Calculated properties

We ran r2SCAN+D3(BJ)-ATM on Hg3SSe2 in P3m1, No. 156 and found that its V/N is 28.0 Å³/atom.
We ran MACE-MPA-0 (machine-learned potential) on CdHgC4N4Se4 in I-4 and found that its V/N is 25.6 Å³/atom. Experimentally, CdHgC4N4Se4 (I-4) has a volume of 21.87 Å³/atom (291 K, diffraction).